Simulation summary

evGW0 from r²SCAN predicts that Ca(HSO₄)₂·2H₂O (space group No. 2) has a smallest direct gap from eigenvalue self-consistent GW0 of 10.21 eV.
evGW0 from r²SCAN predicts that wurtzite CdSe (space group P63mc) has a smallest direct gap from eigenvalue self-consistent GW0 of 1.93 eV. When it is measured, the band gap is 1.74 eV (α, 298 K).
evGW0 from r²SCAN predicts that K4Na2Al2H11 (space group P4mm) has a smallest direct gap from eigenvalue self-consistent GW0 of 3.27 eV.
evGW0 from r²SCAN gives antifluorite Na₂O a smallest direct gap from eigenvalue self-consistent GW0 of 4.92 eV.
evGW0 from r²SCAN predicts that NaH₂P₃O₆F₆ (space group No. 1) has a smallest direct gap from eigenvalue self-consistent GW0 of 10.95 eV.
evGW0 from PBE predicts that Sc₂BPS₆ (space group No. 146) has a smallest direct gap from eigenvalue self-consistent GW0 of 3.21 eV.
evGW0 from PBE gives ordered In₀.₅Al₀.₅F₂ (space group No. 127) a smallest direct gap from eigenvalue self-consistent GW0 of 5.66 eV.
evGW0 from r²SCAN predicts that cinnabar HgTe has a smallest direct gap from eigenvalue self-consistent GW0 of 1.26 eV. Experiment gives HgTe (zincblende, F-43m) a band gap of 0.0 eV (298 K, zero-gap, direct).
evGW0 from PBE gives IO₂ (space group No. 43) a smallest direct gap from eigenvalue self-consistent GW0 of 4.00 eV.
evGW0 from PBE gives c-BAs a smallest direct gap from eigenvalue self-consistent GW0 of 4.27 eV. As measured, BAs (F-43m) has a smallest direct gap of 4.12 eV (zinc blende, 300 K, spectroscopic ellipsometry).
evGW0 from PBE gives orthorhombic BeSiN₂ a smallest direct gap from eigenvalue self-consistent GW0 of 7.47 eV.
evGW0 from r²SCAN predicts that NaHSO₄ (space group No. 9) has a smallest direct gap from eigenvalue self-consistent GW0 of 10.40 eV.
evGW0 from r²SCAN predicts that KSi₂O₄(OH) (space group No. 19) has a smallest direct gap from eigenvalue self-consistent GW0 of 9.18 eV.
evGW0 from PBE gives KZnP (space group No. 194) a smallest direct gap from eigenvalue self-consistent GW0 of 1.96 eV.
evGW0 from PBE predicts that MgPtO₃ (space group No. 148) has a smallest direct gap from eigenvalue self-consistent GW0 of 4.22 eV.
evGW0 from PBE predicts that RbBF₄ (space group No. 137) has a smallest direct gap from eigenvalue self-consistent GW0 of 13.32 eV.
evGW0 from r²SCAN gives Ba7O2(O2)5 (space group I4mm) a smallest direct gap from eigenvalue self-consistent GW0 of 3.27 eV.